VO2(B) in C2/m, +1% biaxial strain in the (100) plane; HSE06; largest single-site spin moment (m_max) 0.826 μB
BaSe3 in P-42_1m; PET-OMAD-S (machine-learned potential); softest optical mode frequency at q = 0 (negative if unstable) 57.55 cm^-1
ZrHf2N4 in R3m; r2SCAN; electron band mass 0.29 m_0
MoWS4, free-standing 2D crystal; HSE06; calculated Eg^dir 2.374 eV
HfSi5N8 in I-4, -0.8% axial strain in the [001] direction; PBE0@PBE; calculated bandgap 5.53 eV
In6P5As in P3m1; PET-MAD-S 1.6 (machine-learned potential); elastic stiffness constant C44 25.21 GPa; polycrystalline Poisson's ratio ν (Hill average) 0.303; Vickers hardness HV from an empirical formula 4.335 GPa; longitudinal wave speed cL in a polycrystal 4.570 km s⁻¹; polycrystalline transverse sound velocity 2.430 km s⁻¹; Debye temperature from elastic wave velocities 272.4 K
LaIr3Ge2 in P6/mmm; PBEsol; volume 17.4 Å³/atom
1T-TiSe2, +2% (0001) biaxial strain; LDA; volume 20.7 Å³/atom; vs lab value: unstrained TiSe2 (P-3m1): volume = 21.80 Å³/atom (diffraction)
InAlO3 in R3c, -0.75% axial strain in the [1-100] direction; PBEsol; electron band mass 0.29 m_0
InAl5P2As4 in Pmm2, -2.4% (010) biaxial strain; PBEsol; hole eff. mass (directional harmonic avg.) 0.262 m_0; strain energy 12.37 meV/atom; mean in-plane stress (negative in compression) -3.594 GPa
In3GaAl2N6 in Cm, (001) biaxial strain, ε∥ = +2.4%, ε⊥ = 0; MACE-MPA-0 (machine-learned potential); strain energy 13.80 meV/atom; mean in-plane stress (negative in compression) 6.640 GPa
Ge3Si5 in P3m1; PBEsol; volume 21.1 Å³/atom
AgGaO2 in P6_3/mmc, in the unit cell of AgAlO2; PBEsol; softest optical mode frequency at q = 0 (negative if unstable) 14.55 cm^-1; relative permittivity εr (electronic contribution, averaged over directions) 6.370; orientationally averaged refractive index in the long-wavelength limit 2.524; linear birefringence (e-ray index minus o-ray index) -0.243
B2 HfCo, P = 4 GPa; PBEsol (remark: not the ground state); unit cell dimension a 3.088 Å; theoretical density 13.39 g/cm^3; ⟨dNN⟩ 2.674 Å; minimum first-shell distance around Co 2.674 Å; longest Co–X distance (X = first-shell neighbor) 2.674 Å; volume change -2.223 %; vs lab value: HfCo (CsCl type, Pm-3m) at ambient pressure: a = 3.164 Å
Y3Sc2BN6 in P3m1; r2SCAN; electron band mass 0.28 m_0
Au3In4Sn2 in P-3m1, +2.25% axial strain in the [0001] direction; LDA; electronic density of states near the Fermi level (within about 0.2 eV) 0.390 states/eV per atom
SbVTe4, free-standing 2D crystal, uniaxially strained in-plane by -1.5%, normal to a shortest lattice vector; PBE (remark: doubtful); strain energy 1.507 meV/atom
Ga4Se3S in P3m1, -4.5% biaxial strain in the (0001) plane; PET-OMAD-S+D3(BJ) (machine-learned potential); volume 20.7 Å³/atom
MoW2S6, sheet; LDA+SOC; calculated Eg^dir 1.601 eV
MgZnW2O8 in P2; PBE; electron band mass 1.72 m_0
Ga3PAs2 in P6_3mc, +0.8% (10-10) biaxial strain; GFN1-xTB (tight binding); strain energy 1.127 meV/atom; mean in-plane stress (negative in compression) 0.959 GPa
gray As in R-3m; PBE+D4 (remark: without LO-TO splitting); highest phonon wavenumber at q = 0 (without LO–TO splitting) 238 cm^-1; vs lab value: highest zone-centre phonon = 257 cm⁻¹ (A1g mode, crystalline As, Raman spectroscopy)
SnSi4C5 in I-4; PET-OMat-S (machine-learned potential) (remark: without LO-TO splitting); highest phonon wavenumber at q = 0 (without LO–TO splitting) 803 cm^-1
antifluorite K2Te; PBE; unit cell dimension a 8.237 Å; theoretical density 2.446 g/cm^3; ⟨dNN⟩ 3.567 Å; vs lab value: a = 8.233 Å (diffraction), density = 2.51 g/cm³ (fluorite, X-ray)